Simulation summary

Q: What does PBEsol+D3(BJ) give for carbon diselenide (CSe2) [#60]?
A: The calculated bandgap is 2.29 eV.

Task: estimate the GGA-PBEsol result for Al4 Pt5 Rh1 [#123] (remark: doubtful).
Answer: mean density of states in a window of roughly ±0.2 eV centred on E_F 0.656 states/eV per atom

Q: What does r2SCAN meta-GGA give for Ru2 V3 [#12]?
A: The mean density of states in a window of roughly ±0.4 eV centred on E_F is 0.879 states/eV per atom.

Task: estimate the HSE06 hybrid DFT result for Al1 Co1 Cu1 Ru1 [#99] (+2.25% shear, axes [001] and [110]).
Answer: calculated bandgap 0.00 eV

Task: estimate the r2SCAN meta-GGA result for ThSi2-type yttrium disilicide ((001) biaxial strain, ε = +2.4%).
Answer: calculated bandgap 0.00 eV
As measured, unstrained YSi2 (phase not stated) has a band gap of 0 eV (metallic, no gap).

Task: estimate the LDA+U result for F4 Mn1 Tl2 [#139] (fixed Cs2MnF4 cell).
Answer: maximum local spin moment 4.659 μB

Q: What does r2SCAN+D3(BJ) give for Br2 La2 Sn1 [#164]?
A: The bulk modulus K is 25 GPa.

Task: estimate the SCAN result for Cd2 Pb1 Se2 Te1 [#156].
Answer: heat of formation -0.49 eV per atom

Task: estimate the r2SCAN meta-GGA result for As3 Ir2 N1 [#4].
Answer: mean atomic volume 15.8 Å^3/atom

Task: estimate the HSE06 hybrid DFT result for antimony(III) oxide (Sb2O3) [#167].
Answer: optical absorption threshold at 10 per micron 3.843 eV, optical reflectance for 589 nm light 17.52 %, refractive index at 589 nm 2.440, optical extinction coefficient at a wavelength of 589 nm 0.000, refractive index at 193 nm 2.427 and optical extinction coefficient at a wavelength of 193 nm 1.297
In experiments on Sb2O3 (Fd-3m), the refractive index is 2.087 (at 589 nm).

Q: What does rVV10 give for Cl2 F2 Ru1 [#65] (fixed RuF2Br2 cell)?
A: The bulk modulus K is 10 GPa.

Task: estimate the GGA-PBEsol result for CdBr3 [C2].
Answer: average distance from the Br site to its 2 nearest neighbors 2.586 Å